| crystal | symmetry | system | method | calculated energy band gap [eV] | measured |
|---|---|---|---|---|---|
| Mo2SSeTe2 | C2/m | two-dimensional (2D) nanosheet, 1-layer | rev-vdW-DF2 | 1.23 | - |
| V2ZrCaO8 | I-4m2 | (100)-oriented surface, 7.0 Å thick film | HISS+SOC | 5.13 | - |
| CaBa3Te3Se | Amm2 | - | M06 | 2.98 | - |
| YNiSiN | - | (100) film, about 7 Å thick (on the ordered crystal's own axes) | HSE06 hybrid DFT | 0.00 | - |
| rock salt calcium telluride | Fm-3m | - | r2SCAN+D4 | 1.94 | optical gap 4.1 eV |
| AlIn2As3 | C222_1 | - | HISS | 1.55 | - |
| AlPt5 | Cmmm | (010)-oriented surface, 11.7 Å thick film | HSE06 hybrid DFT | 0.00 | - |
| NbCo3Al2 | P4/mmm | (110) surface, 7.8 Å film | HSE06 hybrid DFT | 0.00 | - |
| CuSr2 | I4/mmm | (101)-oriented surface, 11.0 Å thick film | HSE06 hybrid DFT | 0.00 | - |
| ZnAlAsS | R3m | (11-20) surface, 7.8 Å film | HSE06 hybrid DFT | 2.79 | - |
| Sn2In6Mg | P-3m1 | (10-11)-oriented surface, 8.2 Å thick film | LDA (VWN) | 0.00 | - |
| NiCo4 | Immm | (010)-oriented surface, 7.0 Å thick film | HSE12s | 0.00 | - |